Calculated properties

Calculations on Ca2NiWO6 (space group Fm-3m) with r²SCAN+U yield a volume of 11.8 Å³ per atom. Experiment gives Ca2NiWO6 (P21/c) a volume of 11.50 Å³/atom (diffraction).
Calculations on Cu3ZnV4O14 (space group P1) with r²SCAN+U (remark: without scattering by spins) yield a lattice thermal conductivity along a at 300 K by the Boltzmann equation in r2SCAN+U of 1.43 W/(m K), a lattice thermal conductivity along b at 300 K by the Boltzmann equation in r2SCAN+U of 1.50 W/(m K), a lattice thermal conductivity along c at 300 K by the Boltzmann equation in r2SCAN+U of 1.71 W/(m K), a lattice thermal conductivity in its best direction at 300 K by the Boltzmann equation in r2SCAN+U of 1.79 W/(m K) and a mean lattice thermal conductivity with one isotope of each element at 300 K by the Boltzmann equation in r2SCAN+U of 1.48 W/(m K).
With r²SCAN+U with independent particles and r²SCAN+U's gap, at long wavelengths, we obtain for Ra2Cu3O5 (space group Cmmm) a long-wave birefringence by independent particles of 0.913 and a long-wave refractive index by independent particles of 2.55.
With r2SCAN, we obtain for CuAlTe2 (space group I-42d) an electronic permittivity by r2SCAN of 8.57.
Calculations on Cs3(CO3)F (space group R-3c) with r2SCAN yield a bulk modulus of 24 GPa.
With r²SCAN+rVV10, we obtain for Sn5Se7 (space group C2/m) a shear modulus of 18 GPa and a Young's modulus of 47 GPa.
Calculations on G-phase Sc6Ni16Ge7 with r²SCAN+rVV10 yield a volume of 13.2 Å³ per atom.
Calculations on Sc2BiSe (space group R-3m) with G₀W₀@r²SCAN yield a lifetime of electrons at 2 eV by G0W0 of 2.4 fs, an inelastic mean free path of electrons at 2 eV by G0W0 of 0.6 nm, an inelastic mean free path of electrons at 5 eV by G0W0 of 0.7 nm, a lifetime of holes at 2 eV by G0W0 of 8.6 fs and an inelastic mean free path of holes at 2 eV by G0W0 of 4.9 nm.